First-principles data

formula & space group & system & method & remark & result & observed \\
\hline
LiIr & P-6m2 & +4.5% shear strain between [0001] and [11-20] & revTPSS & - & density of states within about 0.2 eV of the Fermi energy 0.633 states/eV per atom; strain energy E$_{s}$ 2.266 meV atom⁻¹; σ$_{shear}$ 1.204 GPa & - \\
A15 Ti3Ir & Pm-3n & - & PW91 & - & density of states within about 0.2 eV of the Fermi energy 1.417 states/eV per atom & - \\
Ba$_{2}$MnMoO$_{6}$ & Fm$\bar{3}$m, cubic & pressure: 4.5 GPa & PBEsol & - & density of states within about 0.2 eV of the Fermi energy 0.334 states/eV per atom; spin polarisation of the electronic states near the Fermi level 13.61 %; maximum spin magnetic moment on a single atom 3.723 μB & Ba2MnMoO6 (cubic rock-salt-ordered double perovskite, Fm-3m) at ambient pressure: ordered moment 4.04 μB (powder, for Mn, neutron diffraction) \\
LiOs$_{2}$CuO$_{6}$ & R32, rhombohedral & - & r²SCAN & - & density of states within about 0.2 eV of the Fermi energy 0.669 states/eV per atom & - \\
ordered Sn$_{0.25}$Ge$_{0.75}$ & R3m, rhombohedral & -1.5% strain along [11$\bar{2}$0], no Poisson relaxation & LDA & - & density of states within about 0.2 eV of the Fermi energy 0.038 states/eV per atom; strain energy E$_{s}$ 2.139 meV atom⁻¹; uniaxial tensile stress (negative in compression) -1.874 GPa & - \\
ζ′-Au$_{5}$Sn & - & uniaxial [1$\bar{1}$00] strain of -4.5% & WC & - & density of states within about 0.2 eV of the Fermi energy 0.267 states/eV per atom & - \\
vanadium monoselenide & P6$_{3}$mc, hexagonal & - & PW91 & - & density of states within about 0.2 eV of the Fermi energy 0.755 states/eV per atom; average v$_{F}$ 2.570 10⁵ m/s; spin polarisation of the electronic states near the Fermi level 66.83 %; maximum spin magnetic moment on a single atom 2.543 μB & - \\
GeSb$_{2}$S$_{4}$ & R$\bar{3}$m, rhombohedral & +1% (0001) biaxial strain, out-of-plane dimension fixed & r2SCAN+rVV10 & - & density of states within about 0.2 eV of the Fermi energy 0.372 states/eV per atom; strain energy E$_{s}$ 2.317 meV atom⁻¹; average in-plane stress (σ$_{xx}$ + σ$_{yy}$)/2 (tensile > 0) 1.563 GPa & - \\
Ca2TiTaO6 & I4/m & - & PBEsol & - & density of states within about 0.2 eV of the Fermi energy 0.241 states/eV per atom & - \\
RuCoCuAl & F$\bar{4}$3m, cubic & - & PBEsol & - & density of states within about 0.2 eV of the Fermi energy 1.185 states/eV per atom; average v$_{F}$ 2.715 10⁵ m/s; spin polarisation of the electronic states near the Fermi level -41.80 %; maximum spin magnetic moment on a single atom 0.982 μB; ħω_p (directional average) 5.174 eV; direction-averaged ρλ 6.615 10⁻¹⁶ Ω m² & - \\
C15 MgCu$_{2}$ & - & pressure: 15 GPa & RPBE & - & density of states within about 0.2 eV of the Fermi energy 0.403 states/eV per atom & - \\
MnFeAlAs & P21 & +2% uniaxial strain along [100], other dimensions held & LAK & - & density of states within about 0.2 eV of the Fermi energy 0.434 states/eV per atom; spin polarisation of the electronic states near the Fermi level -7.75 %; maximum spin magnetic moment on a single atom 2.908 μB & - \\
FeMnPdNi & Pmmm, orthorhombic & uniaxial [010] strain of -1% & PBE & - & density of states within about 0.2 eV of the Fermi energy 1.042 states/eV per atom; average v$_{F}$ 3.111 10⁵ m/s; spin polarisation of the electronic states near the Fermi level -55.57 %; maximum spin magnetic moment on a single atom 3.481 μB; strain energy E$_{s}$ 0.356 meV atom⁻¹; uniaxial tensile stress (negative in compression) -0.832 GPa & - \\
CaAgGe & P-62m & +1.5% biaxial strain in the (0001) plane & r²SCAN & - & density of states within about 0.2 eV of the Fermi energy 0.552 states/eV per atom; strain energy E$_{s}$ 3.129 meV atom⁻¹; average in-plane stress (σ$_{xx}$ + σ$_{yy}$)/2 (tensile > 0) 1.488 GPa & - \\
AuSn$_{4}$ & Ccce, orthorhombic & in the unit cell of IrSn$_{4}$ & PBEsol & doubtful & density of states within about 0.2 eV of the Fermi energy 0.393 states/eV per atom & - \\
Co$_{2}$NiSi$_{6}$ & P$\bar{3}$m1, trigonal & pressure: 4 GPa & PBEsol & - & density of states within about 0.2 eV of the Fermi energy 0.213 states/eV per atom & - \\
ZrVN2 & R-3m & at 6 GPa & r2SCAN+rVV10 & - & density of states within about 0.2 eV of the Fermi energy 0.469 states/eV per atom; average v$_{F}$ 4.436 10⁵ m/s & - \\
Sn$_{3}$P$_{2}$ & Pn$\bar{3}$m, cubic & in the unit cell of Zn$_{3}$P$_{2}$ & r²SCAN & doubtful & density of states within about 0.2 eV of the Fermi energy 0.339 states/eV per atom & - \\
BiTiO$_{3}$ & Pm$\bar{3}$m, cubic & - & r²SCAN & - & density of states within about 0.2 eV of the Fermi energy 0.472 states/eV per atom & - \\
silver gallium telluride & R$\bar{3}$m, rhombohedral & - & r²SCAN & - & density of states within about 0.2 eV of the Fermi energy 0.478 states/eV per atom; average v$_{F}$ 7.033 10⁵ m/s & - \\
BaPt$_{5}$ & P6/mmm, hexagonal & - & PBE & - & density of states within about 0.2 eV of the Fermi energy 0.655 states/eV per atom & - \\
CdGe$_{2}$SnO$_{5}$ & P3m1, trigonal & - & rev-vdW-DF2 & - & density of states within about 0.2 eV of the Fermi energy 0.091 states/eV per atom & - \\
TaGe & I$\bar{4}$m2, tetragonal & in the unit cell of GaGe & PBE+SOC & - & density of states within about 0.2 eV of the Fermi energy 0.703 states/eV per atom & - \\
CoAl$_{5}$ & P2/m, monoclinic & - & revTPSS & - & density of states within about 0.2 eV of the Fermi energy 0.373 states/eV per atom & - \\
Ca3Hf3Sn2C2 & P-4m2 & - & PBEsol & - & density of states within about 0.2 eV of the Fermi energy 0.510 states/eV per atom & - \\
rock-salt SmO & - & - & r²SCAN & - & density of states within about 0.2 eV of the Fermi energy 1.140 states/eV per atom; average v$_{F}$ 1.376 10⁵ m/s; spin polarisation of the electronic states near the Fermi level 86.04 %; maximum spin magnetic moment on a single atom 5.409 μB & - \\
FePtNi & Imm2, orthorhombic & in the unit cell of FeCoNi & BLYP & - & density of states within about 0.2 eV of the Fermi energy 0.863 states/eV per atom; average v$_{F}$ 3.475 10⁵ m/s; spin polarisation of the electronic states near the Fermi level -30.55 %; maximum spin magnetic moment on a single atom 2.663 μB & - \\
SnNbMoSe$_{6}$ & P3m1, trigonal & pressure: 4 GPa & rev-vdW-DF2 & - & density of states within about 0.2 eV of the Fermi energy 0.394 states/eV per atom & - \\
CoBiSbTe$_{4}$ & - & ultrathin sheet & PBEsol & - & density of states within about 0.2 eV of the Fermi energy 0.446 states/eV per atom; spin polarisation of the electronic states near the Fermi level 62.73 %; maximum spin magnetic moment on a single atom 0.792 μB & - \\
Co2AgAl3 & Cm & - & WC & - & density of states within about 0.2 eV of the Fermi energy 0.550 states/eV per atom & - \\
TiNbRu2 & Pmma & -1% biaxial strain in the (001) plane & PBE & - & density of states within about 0.2 eV of the Fermi energy 0.629 states/eV per atom; strain energy E$_{s}$ 3.621 meV atom⁻¹; average in-plane stress (σ$_{xx}$ + σ$_{yy}$)/2 (tensile > 0) -3.691 GPa & - \\
Ta$_{2}$Nb$_{2}$CN$_{3}$ & P3m1, trigonal & +1% isotropic strain within the (0001) plane & PBE & - & density of states within about 0.2 eV of the Fermi energy 0.270 states/eV per atom; strain energy E$_{s}$ 4.477 meV atom⁻¹; average in-plane stress (σ$_{xx}$ + σ$_{yy}$)/2 (tensile > 0) 6.750 GPa & - \\